Calculated properties

Measurements on WSSe (alloy, P63/mmc) find an optical gap of 1.77 eV (1 layer, micro-photoluminescence peak).
Task: estimate the HSE06+D3(BJ) result for WSSe (R3m, rhombohedral) (+1.5% biaxial strain in the (0001) plane).
Answer: computed smallest direct gap 2.165 eV, energy relative to the unstrained cell 7.271 meV/atom and mean in-plane stress, positive in tension 4.424 GPa

Q: What does PBEsol give for ordered Mg0.75Zn0.25O (P-43m, cubic) (at 16 GPa)?
A: The volume is 10.7 Å³/atom.

Q: What does MACE-MPA-0 (machine-learned potential) give for NaBi2 (Fd-3m, cubic) (remark: without LO-TO splitting)?
A: The highest zone-center phonon frequency is 81 cm-1.

Task: estimate the SCAN result for CaZrP2O8 (P-3m1).
Answer: mean electron effective mass 0.76 m_e

Task: estimate the LDA result for IrIn6 (P4/mmm, tetragonal).
Answer: volume 23.0 Å³/atom

When unstrained AgAlS2 (I-42d) is measured, the band gap is 3.13 eV (single crystal, room-temperature gap).
Task: estimate the DD-RSH-CAM result for AgAlS2 (R-3m) (+2% biaxial strain in the (0001) plane, other dimensions held).
Answer: computed smallest direct gap 3.442 eV

Task: estimate the SevenNet-l3i5 (machine-learned potential) result for Pb2CrO4 (I4/mmm, tetragonal) (on the lattice of Ba2CrO4).
Answer: lowest optical phonon at the zone centre (negative if imaginary) -162.2 cm⁻¹

Q: What does r²SCAN give for Mg3Mn3Se4Te2 (P3m1) (+3% biaxial strain in the (0001) plane, other dimensions held) (remark: not the ground state)?
A: The lowest optical phonon at the zone centre (negative if imaginary) is 25.84 cm⁻¹.

Task: estimate the optPBE-vdW result for ordered Zn0.5Hg0.5BiAs (Pm, monoclinic).
Answer: computed band gap 0.00 eV

Task: estimate the r²SCAN result for ordered Na0.5Li1.5SrSe2 (Cm, monoclinic).
Answer: volume 24.5 Å³/atom

Q: What does r²SCAN give for Hf2Nb2Al3 (P6/mmm, hexagonal)?
A: The density of states within about 0.2 eV of the Fermi level is 0.725 states/eV per atom.

Task: estimate the PBEsol result for TiCoGe (P-62m, hexagonal) (+3.6% biaxial strain in the (0001) plane).
Answer: volume 13.6 Å³/atom